Simulation summary

HSE06 hybrid DFT predicts that CuCrHfSe4 [P2/m, no. 10] (under uniaxial strain of +2% in the [001] direction) has a largest atomic spin magnetic moment of 3.113 μ_B. DFT (PBE) predicts that HfTiV2O8 [Pm, no. 6] ((010) in-plane biaxial strain of +0.8%) has a largest atomic spin magnetic moment of 1.022 μ_B. r2SCAN meta-GGA predicts that PbFeNb2O7 [Cmc21, no. 36] has a largest atomic spin magnetic moment of 3.630 μ_B. HSE06 hybrid DFT gives H2NiO2 [P-3m1, no. 164] a largest atomic spin magnetic moment of 1.732 μ_B. In the lab, it shows an ordered moment of 2 μB (beta, brucite type, powder, for Ni, neutron diffraction). SCAN gives β-manganese(IV) oxide [P42/mnm, no. 136] a largest atomic spin magnetic moment of 2.589 μ_B. As measured, it has an ordered moment of 2.34 μB (for Mn). r2SCAN meta-GGA gives NiO (nickelous oxide) [R-3m, no. 166] a largest atomic spin magnetic moment of 1.543 μ_B. In experiments on it, the ordered moment is 2 μB (rhombohedral, for Ni, neutron diffraction). WC predicts that Ti3VO8 [C2/m, no. 12] (under uniaxial strain of +3% in the [010] direction) has a largest atomic spin magnetic moment of 0.863 μ_B. HSEsol gives a freestanding sheet of CrCl3 (chromic chloride) (lattice fixed to that of CrBr3) a largest atomic spin magnetic moment of 2.985 μ_B. DFT (PBE) gives a sheet of VSe2 (on the lattice of MoSe2) a largest atomic spin magnetic moment of 0.991 μ_B. DFT (PBE) predicts that WCo2Al [Fm-3m] (spins ferromagnetic) has a largest atomic spin magnetic moment of 0.934 μ_B. DFT (PBEsol) predicts that Mg3FeSi2O8 [Pmc21, no. 26] ((001) in-plane biaxial strain of +1%) has a largest atomic spin magnetic moment of 3.573 μ_B, a strain energy per atom of 1.613 meV/atom and a mean in-plane stress (negative in compression) of 2.698 GPa. r2SCAN meta-GGA predicts that Ni20B6Sn3 [Fm-3m, no. 225] (+3% uniaxial deformation along [111], cell otherwise fixed) has a largest atomic spin magnetic moment of 0.062 μ_B, a strain energy per atom of 9.136 meV/atom and a uniaxial stress (tension positive) of 9.253 GPa. DFT (PBE) predicts that SrV12Mn16 [I-42m] has a largest atomic spin magnetic moment of 3.070 μ_B. PBE+D3 predicts that MgCdCu2O4 [Pm] (Pm order with 62% unlike pairs) has a largest atomic spin magnetic moment of 0.577 μ_B. r2SCAN meta-GGA predicts that ScVBi2O6 [C2/c, no. 15] has a largest atomic spin magnetic moment of 1.820 μ_B. DFT (PBE) gives ZnMnTe2 [R3m, no. 160] (remark: not the ground state) a largest atomic spin magnetic moment of 4.283 μ_B. DFT (PBE) gives NiS (nickel sulphide) [Fm-3m, no. 225] (under uniaxial strain of +4.5% in the [111] direction) a largest atomic spin magnetic moment of 0.390 μ_B, a strain energy per atom of 7.123 meV/atom and a uniaxial stress (tension positive) of 3.922 GPa. Experiment gives unstrained NiS (B8 (NiAs type), P63/mmc) an ordered moment of 1.5 μB (for Ni, at 0 K). DFT (PBEsol) predicts that Mn2ZrTiO6 [R3, no. 146] (under uniaxial strain of +0.5% in the [1-100] direction) has a largest atomic spin magnetic moment of 3.967 μ_B, a strain energy per atom of 0.140 meV/atom and a uniaxial stress (tension positive) of 0.868 GPa. DFT (PBE) predicts that a freestanding sheet of CrI3 (chromic iodide) has a largest atomic spin magnetic moment of 2.781 μ_B. DFT (PBEsol) gives MnCl2 (manganous chloride) [C2/m, no. 12] a largest atomic spin magnetic moment of 4.301 μ_B. PBE+U gives SrMn2F8 [I422] a largest atomic spin magnetic moment of 3.840 μ_B. rVV10 predicts that CuH4CoO4 [P-1, no. 2] has a largest atomic spin magnetic moment of 2.549 μ_B. DFT (PBE) predicts that a sheet of VCrCl6 has a largest atomic spin magnetic moment of 2.714 μ_B. PBE0 gives α′-NaV2O5 (external pressure of 12 GPa) a largest atomic spin magnetic moment of 0.604 μ_B. PBE+U predicts that Gd4PtZn [F-43m, no. 216] has a largest atomic spin magnetic moment of 7.050 μ_B. r2SCAN meta-GGA gives Ba3VO4F [I4/mcm] a largest atomic spin magnetic moment of 1.730 μ_B. DFT (PBE) gives Y3NiB7 [Cmcm, no. 63] a largest atomic spin magnetic moment of 0.000 μ_B. DFT (PBE) gives Hf3Co2Si3 [Cmcm, no. 63] a largest atomic spin magnetic moment of 0.160 μ_B. HSE06 hybrid DFT gives In2Mn2N3Cl3 [P-6m2] a largest atomic spin magnetic moment of 3.944 μ_B. r2SCAN meta-GGA gives KNa4MnO4 [Pmn21, no. 31] a largest atomic spin magnetic moment of 3.580 μ_B. DFT (PBE) gives Sc2Fe21B6 [Fm-3m, no. 225] a largest atomic spin magnetic moment of 2.550 μ_B. PBEsol+U gives pyrophanite (manganese metatitanate) a largest atomic spin magnetic moment of 4.580 μ_B. As measured, it has an ordered moment of 4.6 μB (for Mn, neutron diffraction).